Simulation summary

compound & space group & measured & method & result \\
\hline
monoclinic Ga$_2$In$_2$Ag$_7$ & C2/m & - & r2SCAN meta-GGA & formation energy per atom 0.03 eV/atom \\
tetragonal Co$_5$FeTi$_4$ & P4/mmm & - & r2SCAN meta-GGA & saturation magnetisation μ_0M_s 0.75 T; spin polarisation at the Fermi level 57 % \\
tetragonal Mo$_2$VTa & P4/mmm & - & r2SCAN meta-GGA & resistivity–mean free path product along the worst axis 6.79 ×10⁻¹⁶ Ω m² \\
r-BN & R3m & optical gap = 5.95 eV (3-layer polytype, 8 K, micro-photoluminescence); BN (hexagonal (h-BN), P63/mmc): smallest direct gap = 6.4 eV (film, 300 K, photocurrent spectroscopy) & HSE06 hybrid DFT & theoretical direct gap E$_g$^dir 6.11 eV; theoretical E$_g$^SOC 5.40 eV \\
BaFeSi & Cmcm & - & r2SCAN+rVV10 & formation energy per atom -0.24 eV/atom \\
Ba5SrAs4 & Immm & - & r2SCAN+rVV10 & Ba 5p orbital occupancy per atom 6.0; E$_F$-referenced center of mass of the occupied Ba 5p partial DOS -13.88 eV; As 4s orbital occupancy per atom 1.8; E$_F$-referenced center of mass of the occupied As 4s partial DOS -9.41 eV; As 4p orbital occupancy per atom 5.0; E$_F$-referenced center of mass of the occupied As 4p partial DOS -1.46 eV \\
ZrFePt2 & I4/mmm & - & r2SCAN meta-GGA & average Bader volume of Zr 12.0 Å^3; average Bader volume of Fe 12.0 Å^3; average Bader volume of Pt 19.7 Å^3 \\
orthorhombic Rh$_3$NiGe & Cmcm & - & r2SCAN meta-GGA & Ge 4p orbital occupancy per atom 2.8; E$_F$-referenced center of mass of the occupied Ge 4p partial DOS -4.80 eV \\
Sc3Hf3NbN8 & R-3m & - & r2SCAN meta-GGA & CIELAB lightness L* 46; a* (CIELAB colour) -5; CIELAB yellow-blue coordinate b* -26; C* 27 \\
monoclinic RhNaKO$_3$ & C2/m & - & r2SCAN meta-GGA & saturation magnetisation μ_0M_s 0.16 T; spin polarisation at the Fermi level -100 % \\
tetragonal HfY$_4$As$_5$ & I4/m & - & r2SCAN meta-GGA & 16 component of the elastic stiffness tensor in Voigt notation 21.3 GPa \\
tetragonal PbPd$_2$Dy$_2$ & P4/mbm & - & r2SCAN meta-GGA & bare plasma frequency ω$_{pl}$ 4.36 eV; v$_F$,rms 5.68 ×10⁵ m/s; ρλ 16.0 ×10⁻¹⁶ Ω m²; ħω_p,min 3.70 eV; maximum plasma energy ħω_p 5.45 eV; ρλ along the most favorable axis 12.2 ×10⁻¹⁶ Ω m² \\